DFT results

crystal & space group & system & functional & remark & cell volume per atom [Å³ per atom] & experimental value \\
\hline
AlAuB₄ & P6/mmm & - & HSE06 & - & 9.5 & - \\
MgZr3As & Pm-3m & - & HSE06 & - & 25.1 & - \\
ordered In₀.₂₅Ga₀.₇₅Ni & R-3m & - & r2SCAN & - & 12.9 & - \\
FeIrCuZn & F-43m & - & PBEsol & - & 12.7 & - \\
MgPd₆Ga & P4/mmm & - & PET-OMAD-S (machine-learned potential) & - & 14.6 & - \\
Ni₇SnAl₄ & P-3m1 & - & PBEsol & - & 12.2 & - \\
Zr₄Mg & C2/m & - & PBEsol & - & 22.1 & - \\
Al₄NP₂Sb & P3m1 & - & PET-OMat-S (machine-learned potential) & - & 19.9 & - \\
Sn3GeSi10 & R3m & - & SevenNet-l3i5 (machine-learned potential) & - & 23.6 & - \\
CsRbLi2SiO4 & P-1 & - & PBEsol & - & 14.7 & - \\
YSc₂S₃ & P-3m1 & - & r2SCAN & - & 18.9 & - \\
Fe6ZnGe & P4/mmm & - & PBEsol & - & 11.6 & - \\
Y₃Ni₂Ag₃ & P-62m & +2% equibiaxial strain in (0001) & PBEsol & - & 19.9 & - \\
URh₂Ge₂ & I4/mmm & uniaxial strain ε = +1.6% along [100] & PBEsol & - & 16.9 & - \\
MoMn₂B₄ & Immm & - & PET-OMat-S (machine-learned potential) & - & 8.5 & - \\
Sb₂PBi & I-42d & - & PBEsol & - & 25.6 & - \\
SrIrRhO₆ & P-31m & - & SOGGA & - & 13.6 & - \\
SrB₂S₄ & I4/m & - & PBEsol & - & 18.8 & SrB2S4 (R-3): volume = 21.93 Å³/atom (diffraction) \\
InBAs2 & Cm & - & PBEsol & - & 20.4 & - \\
CsCl-type MnRh & - & - & PET-OMat-S (machine-learned potential) & - & 13.9 & volume = 14.10 Å³/atom (diffraction) \\
Ti₁₀Zn₈AlGa & I4/mmm & - & SG4 & - & 15.0 & - \\
Ca2Rh3P & R-3m & - & MS0 & - & 16.8 & - \\
AgIn₂LaBi₂ & P-3m1 & - & r2SCAN & - & 28.2 & - \\
NiS₂ & P6₃mc & uniaxial strain ε = -2.4% along [11-20] & r²SCAN+D3(BJ) & - & 16.0 & unstrained NiS2 (Pa-3): volume = 15.32 Å³/atom (295 K, diffraction) \\
HfPt2S2Se4 & Cm & - & r²SCAN+D3(BJ) & - & 21.8 & - \\
BaCF & C2/m & - & PET-MAD-S 1.6 (machine-learned potential) & - & 21.5 & - \\
Fe2Sb3 & R-3c & -1.5% biaxial strain in the (0001) plane & SevenNet-0 (machine-learned potential) & doubtful: it relaxed to a cell whose proportions differ from the given one's by over 8% & 19.7 & - \\
Ba₂LaNbO₆ & C2/m & uniaxial strain ε = -1.5% along [010] & r2SCAN & - & 16.1 & unstrained Ba2LaNbO6 (C2/m): volume = 15.61 Å³/atom (300 K, diffraction) \\
Cu₄Zn₅ & I4/mmm & +2% equibiaxial strain in (001) & PBEsol & - & 12.6 & - \\
CdHg₄SeTe₄ & Imm2 & - & r²SCAN+rVV10 & - & 33.4 & - \\
MnFe₆Ge₆ & P6/mmm & - & PET-OMat-S (machine-learned potential) & - & 13.4 & - \\
Li₃AsO₄ & P-43n & +1.5% equibiaxial strain in (001) & HSE06 & - & 10.5 & - \\